Computed values

Pb3Cd2S2Se3 (R3m) / PBEsol (remark: doubtful) / mean electronic relative permittivity: 16.35 / long-wavelength refractive index (mean over directions): 4.043
CsLaSe₂O₈ (P-3m1) / PBEsol / mean electronic relative permittivity: 2.643 / long-wavelength refractive index (mean over directions): 1.626 / birefringence (extraordinary less ordinary index): -0.032
Ba2PbSnO6 (C2/m) / PBEsol (remark: doubtful) / mean electronic relative permittivity: 6.523 / long-wavelength refractive index (mean over directions): 2.554
SrSeF₆ (C2/m) / AM05 / mean electronic relative permittivity: 2.232 / long-wavelength refractive index (mean over directions): 1.494
BeAg2I4 (I-42m) / r2SCAN / mean electronic relative permittivity: 4.168 / long-wavelength refractive index (mean over directions): 2.042 / birefringence (extraordinary less ordinary index): 0.008
Cs3KAu2AsP (Pm) / PBEsol (remark: doubtful) / mean electronic relative permittivity: 7.479 / long-wavelength refractive index (mean over directions): 2.735
Li₄BaAs₂ (R-3m) / PBEsol (remark: doubtful) / mean electronic relative permittivity: 9.214 / long-wavelength refractive index (mean over directions): 3.035
ordered BaSe₀.₅S₂.₅ (C2) / r2SCAN (remark: doubtful) / mean electronic relative permittivity: 4.781 / long-wavelength refractive index (mean over directions): 2.187
BaRaPb₂F₈ (P4/mmm) / PBEsol / mean electronic relative permittivity: 2.890 / long-wavelength refractive index (mean over directions): 1.700 / birefringence (extraordinary less ordinary index): -0.021
Cd₂BeZnS₂Se₂ (Pm) / HLE16 / mean electronic relative permittivity: 4.739 / long-wavelength refractive index (mean over directions): 2.177
TlSbF6 (C2/m) / PBEsol / mean electronic relative permittivity: 2.004 / long-wavelength refractive index (mean over directions): 1.415
CdAs2 (P43212) / PBEsol (remark: doubtful: the k-mesh, or the interpolation on it, may be too coarse) / mean electronic relative permittivity: 12.94; vs expt.: CdAs2 (I4122): electronic permittivity = 10 (high-frequency reflectivity)
CsNa2SbS4 (I-42m) / PBEsol / mean electronic relative permittivity: 3.981 / long-wavelength refractive index (mean over directions): 1.995 / birefringence (extraordinary less ordinary index): 0.014
Sc2InGaN4 (Amm2) / r2SCAN / mean electronic relative permittivity: 6.226 / long-wavelength refractive index (mean over directions): 2.495
AuInTeSe (P1) / r2SCAN (remark: doubtful) / mean electronic relative permittivity: 8.855 / long-wavelength refractive index (mean over directions): 2.976
Cu₂CdCl₄ (P-42m), keeping the Cu₂ZnCl₄ lattice / r2SCAN (remark: doubtful) / mean electronic relative permittivity: 3.929 / long-wavelength refractive index (mean over directions): 1.982
trigonal AgC₂N₃ (P3₁21), uniaxially strained by +3% along [1-100] / PBEsol / mean electronic relative permittivity: 3.940 / long-wavelength refractive index (mean over directions): 1.985
GaSn₃C₃N (Pm) / r2SCAN (remark: doubtful) / mean electronic relative permittivity: 8.511 / long-wavelength refractive index (mean over directions): 2.917
Fr2NaGaCl6 (Fm-3m) / r2SCAN+D3(BJ)-ATM / mean electronic relative permittivity: 2.942 / long-wavelength refractive index (mean over directions): 1.715 / birefringence (extraordinary less ordinary index): 0.000
LiSb₃O₄F₂ (Amm2) / r2SCAN+D4 / mean electronic relative permittivity: 3.863 / long-wavelength refractive index (mean over directions): 1.966
Ga₂SiSe (I-42d), biaxially strained by +1% in the (100) plane / r2SCAN+D3(BJ) / mean electronic relative permittivity: 11.13 / long-wavelength refractive index (mean over directions): 3.336
Zn2SnO4 (I-42m) / PBEsol (remark: doubtful) / mean electronic relative permittivity: 4.609 / long-wavelength refractive index (mean over directions): 2.147; vs expt.: Zn2SnO4 (Fd-3m): electronic permittivity = 4.13 (film, optical reflectance), refractive index = 2
K2SrPb2Se4 (C2/m) / PBEsol (remark: doubtful) / mean electronic relative permittivity: 6.686 / long-wavelength refractive index (mean over directions): 2.586
pyrite-type MgO₂ / r2SCAN / mean electronic relative permittivity: 2.849 / long-wavelength refractive index (mean over directions): 1.688 / birefringence (extraordinary less ordinary index): 0.000